We ran MS-B86bl on WGe (space group P213) (-1.5% uniaxial strain along [111]) and found that its density of states within about 0.2 eV of the Fermi energy is 0.598 states/eV per atom.

When cubic ordered Mg₀.₂₅Zn₀.₇₅S (space group P4̄3m) is calculated with GW (G0W0@r²SCAN), the computed smallest direct gap is 3.902 eV. As measured, Mg0.25Zn0.75S (alloy, P63mc) has a band gap of 3.95 eV (film, 300 K, optical transmission).

We ran SOGGA on monoclinic Hf₂In₆LaZn₃ (space group C2/m) and found that its V/N is 20.5 A^3/atom.

We ran HISS on monoclinic Au₄Mn (space group C2/m) (remark: not the ground state) and found that its computed bandgap is 0.00 eV.

When MgLaZn2Ge2 (space group P-3m1) is calculated with SevenNet-l3i5 (machine-learned potential) (remark: without LO-TO splitting), the ω_max(Γ) is 201 1/cm.

We ran DFT (LDA) on tetragonal AsF₅K₂ (space group I4mm) and found that its arithmetic mean of the Voigt and Reuss shear moduli is 11.21 GPa, its VRH-averaged elastic modulus E is 29.57 GPa, its single-crystal elastic constant C11 is 45.25 GPa, its single-crystal elastic constant C12 is 17.02 GPa and its single-crystal elastic constant C13 is 19.70 GPa.

We ran DFT (r2SCAN) on monoclinic CdPbSn₂Te₄ (space group P2/m) (using the MgPbSn₂Te₄ cell parameters) and found that its mean nearest-neighbour distance is 3.133 Å and its mean Cd-site bond distance (CN = 6) is 3.109 Å.

When tetragonal ReV₇ (space group I4/mmm) is calculated with hybrid DFT (HSE06), the density of states within about 0.2 eV of the Fermi energy is 0.996 states/eV per atom.

When rhombohedral MgSe₅Sn₄ (space group R3̄m) (biaxially strained by -1% in the (0001) plane) is calculated with hybrid DFT (HSE06), the computed bandgap is 0.00 eV.

We ran DFT (r2SCAN) on hexagonal BaO₃Pd (space group P6₃mc) (-2.4% [112̄0] uniaxial strain) and found that its a is 5.722 Å, its c-axis length is 5.338 Å, its ρ is 6.509 g/cc, its mean nearest-neighbour distance is 2.160 Å, its shortest bond length from O to its first coordination sphere is 2.006 Å and its distance from oxygen to the furthest atom in its first coordination sphere is 2.023 Å.

When BaNbP2O8 (space group C2/m) is calculated with SevenNet-0 (machine-learned potential) (remark: without LO-TO splitting), the ω_max(Γ) is 1062 1/cm.

When orthorhombic FH₂Na₃ (space group Immm) is calculated with DFT (PBEsol) (remark: without LO-TO splitting), the ω_max(Γ) is 825 1/cm.